First-principles data

CaCu3O4 (P4/mmm)
functional: DFT (r2SCAN)
density ρ: 5.11 g/cm^3
crystal binding energy relative to isolated atoms: 4.47 eV/atom
DOS(E_F): 0.051 per eV per atom

BaCoS₂ (I4̄2d, #122)
functional: r2SCAN linear response
linear-response magnon bandwidth W: 72 meV
Curie-Weiss temperature from linear response: -236 K
magnon velocity v_m calculated by the linear-response method: 24.2 km/s

CaGeOTeS (P2₁2₁2₁, #19)
functional: HSE06+D3
V/N: 22 Å³/atom

CsFeCl₄ (I4₁/a, #88)
functional: DFT (PBE)
V/N: 37 Å³/atom
lab value: CsFeCl4 (Pnma): volume 32.85 Å³/atom (diffraction)

PbF4 (I4/mmm)
functional: DFT (PBE)
net magnetic moment μ: 0.0 μ_B/atom

MnRhBe2 (Fm-3m)
functional: DFT (r2SCAN)
max. atomic moment: 3.31 μ_B
magnetic polarization J: 0.92 T
absolute spin polarisation at the Fermi level: 48 %
lowest energy among non-FM spin configurations, referenced to FM: 49 meV per magnetic atom

AgScSeS (R3m, #160)
functional: G0W0@r2SCAN, before the exciton
computed QP gap E_g (G₀W₀, no e–h interaction): 2.33 eV

LaAuAs₂ (Pnma, #62)
functional: DFT (r2SCAN)
heat of formation: -0.9 eV/atom

Lu₂TaC₂ (R3̄m, #166)
functional: r2SCAN+rVV10
depth of the highest occupied state below the vacuum level in an isolated layer: 4.31 eV
ΔE_vac across an isolated layer: 0.00 eV
computed band gap increase from bulk to freestanding monolayer: 0.00 eV
net magnetic moment per unit area of a freestanding monolayer: 0 μB per nm²
energy of exfoliation: 166.7 meV/Å²

MoI3 (Pmmn)
functional: r2SCAN+D4
net magnetic moment μ: 0.0 μ_B/atom

NbFe6Ge6 (P6/mmm)
functional: DFT (PBE)
max. atomic moment: 2.06 μ_B
magnetic polarization J: 0.00 T
absolute spin polarisation at the Fermi level: 0.0 %
lowest energy among non-FM spin configurations, referenced to FM: -47 meV per magnetic atom
lab value: ordered moment 2.05 μB (for Fe, 2 K, powder neutron diffraction)

ScNiBe₂ (C2/m, #12)
functional: DFT (PBE)
density ρ: 4.22 g/cm^3
crystal binding energy relative to isolated atoms: 4.42 eV/atom
DOS(E_F): 0.56 per eV per atom

K3AuSe2 (R-3c)
functional: r2SCAN+rVV10
heat of formation: -1.1 eV/atom

Pd3Sb (I4/mmm)
functional: DFT (r2SCAN)
net magnetic moment μ: 0.0 μ_B/atom

ReMn₂ (Fd3̄m, #227)
functional: DFT (PBE)
K_0: 327 GPa

CsTlTa₂O₆ (P4mm, #99)
functional: DFT (PBEsol)
V/N: 17 Å³/atom

Li₂SrCaF₆ (Cm, #8)
functional: hybrid DFT (HSE06)
heat of formation: -3.6 eV/atom

Cs₃Al₂H₅ (Amm2, #38)
functional: hybrid DFT (HSE06)
computed band gap: 1.3 eV

Sb₄O₄(SO₄)(OH)₂ (Pca2₁, #29)
functional: r2SCAN+rVV10
net magnetic moment μ: 0.0 μ_B/atom

Li2ReCl6 (C2/m)
functional: r2SCAN+rVV10
density ρ: 3.51 g/cm^3
decomposition energy ΔE_d (compound minus competing phases): 90 meV per atom
crystal binding energy relative to isolated atoms: 3.48 eV/atom

HgSiH₄ (P2₁/m, #11)
functional: r2SCAN+D4
density ρ: 4.22 g/cm^3
decomposition energy ΔE_d (compound minus competing phases): 133 meV per atom

AlHfF7 (P21)
functional: DFT (r2SCAN)
density ρ: 5.39 g/cm^3
decomposition energy ΔE_d (compound minus competing phases): 15 meV per atom
crystal binding energy relative to isolated atoms: 5.76 eV/atom

SrCaFeF₆ (Imm2, #44)
functional: DFT (r2SCAN)
max. atomic moment: 3.59 μ_B
magnetic polarization J: 0.00 T
lowest energy among non-FM spin configurations, referenced to FM: -1 meV per magnetic atom

PdVF₇ (Cm, #8)
functional: r2SCAN+U
density ρ: 3.77 g/cm^3